Compound  Symmetry  System  Method  Volume [Å³/atom]  measured
tetragonal MgZr2Rh  P4mm  +1.5% axial strain in the [110] direction  PBEsol  19.3  -
orthorhombic MoCu4Al  Cmmm  -  r²SCAN  12.7  -
KGaSe3  Cmc21  -  HSE06  27.5  -
tetragonal Ba3MgN2O  P4/mmm  -  HSE06  22.8  -
monoclinic ZnThBr6  C2/m  -  r2SCAN+D3(BJ)  31.9  -
orthorhombic manganous oxide (MnO)  Cmc21  -1% isotropic strain within the (001) plane  HSE06  13.1  unstrained MnO (Fm-3m): volume 11.02 Å³/atom (diffraction)
hexagonal Y3CdAl3Ge2  P-62m  -  r²SCAN  20.9  -
tetragonal YZn6Sb  P4/mmm  -  optPBE-vdW  19.9  -
orthorhombic ordered Ta0.25Nb0.75  Cmcm  -  PBEsol  17.5  -
HfAg2In  Fm-3m  -  SCAN  18.6  -
hexagonal CsIF2  P63/mmc  -  PBEsol+D3(BJ)  31.0  -
orthorhombic ordered Ba0.5Ca0.5  Cmmm  -  r2SCAN+D3(BJ)  51.5  -